Calculated properties

## NaReN2 (space group P63/mmc)
HSE06 results
theoretical band gap: 0.72 eV

## K3Ti2ON3 (space group Pnma)
r2SCAN results
theoretical band gap: 2.48 eV

## OsAsP (space group Pmn21)
an optimally tuned hybrid with spin-orbit coupling results
theoretical band gap: 0.98 eV

## NaThMg2P2N (space group P4/nmm)
r2SCAN+rVV10 results
theoretical band gap: 1.86 eV

## MgFeSi2N4 (space group Pc)
HSE06 results
theoretical band gap: 3.51 eV

## NiCu5Al4 (space group R-3m)
r2SCAN results
theoretical band gap: 0.00 eV

## cubic antiperovskite Sr3SiO (space group Pm-3m)
HSE06 results
theoretical band gap: 0.25 eV
lab value: Sr3SiO (Pnma): optical gap = 0.84 eV (from a Tauc plot for a direct gap, at room temperature, by diffuse reflectance, on a pressed powder)

## BaSr7Cu4(NO4)(AsO4)7 (space group Pm)
r2SCAN+U results
theoretical band gap: 2.30 eV

## CsLa2AgTe4 (space group P21/c)
HSE06 results
theoretical band gap: 1.98 eV

## Cs2ZrTe3O12 (space group P4332)
HSE06 results
theoretical band gap: 3.06 eV

## CuOsO4 (space group Cmmm)
HSE06 results
theoretical band gap: 1.72 eV

## CdGa7Al7PbAs16 (space group C2)
HSE06 results
theoretical band gap: 1.25 eV

## Ag2HgSiSe4 (space group Pc)
HSE06 results
theoretical band gap: 1.40 eV

## CsYSiS4 (space group P212121)
HSE06 results
theoretical band gap: 3.95 eV
lab value: CsYSiS4 (orthorhombic): band gap = 3.8 eV

## Zn3Al6SiP4Se8 (space group I-42m)
HSE06 results
theoretical band gap: 2.56 eV

## Ni13Cu2Ge5 (space group P4/m)
r2SCAN results
theoretical band gap: 0.00 eV

## AgHf3Te6 (space group P-31m)
r2SCAN+rVV10 results
theoretical band gap: 0.00 eV

## Na2Si2O5 (space group P2/c)
HSE06 results
theoretical band gap: 6.24 eV

## Ba4Nd4Cd4HF (space group I-4)
r2SCAN+rVV10 results
remark: 4f levels left out
theoretical band gap: 0.00 eV

## BaSr(O2)2 (space group C2/m)
HSE06 results
theoretical band gap: 4.08 eV

## Ca2Ta2C3 (space group C2/m)
r2SCAN results
theoretical band gap: 0.00 eV

## GaGe2Si15Te2 (space group C2/m)
HSE06 results
theoretical band gap: 0.88 eV

## Sr2BeSb2 (space group I-42d)
r2SCAN+rVV10 results
theoretical band gap: 0.60 eV

## BaInI3 (space group Pnma)
HSE06 results
theoretical band gap: 3.02 eV

## Rb2SnTe3 (space group C2/m)
HSE06 results
theoretical band gap: 1.28 eV

## pyrochlore Sn2Ta2O7
HSE06 results
theoretical band gap: 2.28 eV

## Bi2MgO4 (space group P4/ncc)
HSE06 results
theoretical band gap: 3.66 eV

## cristobalite-type BPO4 (space group I-4)
HSE06 results
theoretical band gap: 9.47 eV

## BiTa6O10(AsO4)5 (space group P1)
HSE06 results
theoretical band gap: 3.11 eV

## Yb2ScTaO6 (space group P21/c)
DD-RSH-CAM with spin-orbit coupling results
theoretical band gap: 2.32 eV

## LiAgHgGeSe4 (space group I-4)
HSE06 results
theoretical band gap: 1.33 eV

## Ca2La2NiO7 (space group C2)
HSE06 results
theoretical band gap: 3.00 eV